Calculated properties

* Sr2ZnN2 [#139]: r²SCAN calculated band gap 1.1 eV
* MnB2O4 [#7], double counting: following, kelvin: 600: PBEsol+DMFT at 600 K magnetic ions' share of the states at the poorer edge of the gap by DMFT, taken as 0 if there is no gap or a wide band sets it 61 %, mean lasting moment of the Mn atoms by DMFT 4.9 μB
* Cs2KScBr6 [#225]: r²SCAN magnetic moment 0.0 μB per atom
* RbFeCrF6 [I-4m2]: r2SCAN+U calculated least direct gap 3.11 eV
* Rb4BiSnI3 [#160]: r2SCAN+rVV10 formation energy -1.2 eV per atom
* HoThAsSe [R3m]: r²SCAN formation energy -1.8 eV per atom
* AgBS2 [#146]: HSEsol volume 26 Å³ per atom
* Rb2HgF6 [I4/mmm]: r²SCAN volume 25 Å³ per atom
* MoB [#62]: r²SCAN density 8.58 g/cm³, energy above competing phases 42 meV/atom, cohesive energy 6.39 eV/atom, states at Fermi level 0.52 per eV per atom; vs experiment: MoB (phase not stated): density 8.65 g/cm³ (293 K)
* Ca3Cu4Si2 [C2]: r²SCAN formation energy -0.3 eV per atom
* ZnFe3O4 [#131]: r2SCAN+U lead of parallel spins over the best other order -47 meV per magnetic atom
* adamite-type Zn2(PO4)(OH): r2SCAN+rVV10 volume 11 Å³ per atom; vs experiment: Zn2(PO4)(OH) (P-1): volume 10.82 Å³/atom (diffraction)
* PaO2Cl [#63]: r2SCAN+rVV10 formation energy -3.4 eV per atom
* Cu2SO4 [#70]: GGA-PBE magnetic moment 0.0 μB per atom
* NaAgBi2Te4 [#74]: r2SCAN with spin-orbit coupling spin splitting at the valence edge in r2SCAN 0.000 meV, Rashba coefficient of the valence edge in r2SCAN 0.00 eV Å, spin splitting at the conduction edge in r2SCAN 0.000 meV, Rashba coefficient of the conduction edge in r2SCAN 0.00 eV Å, valley splitting of the valence edge in r2SCAN 0.000 meV
* Sr2Mn2O5 [#55], double counting: following, kelvin: 600: PBEsol+DMFT at 600 K, paramagnetic paramagnet's gap by DMFT 1.3 eV, paramagnet's largest lasting local moment along one axis by DMFT 3.8 μB, largest instantaneous local moment along one axis by DMFT 3.94 μB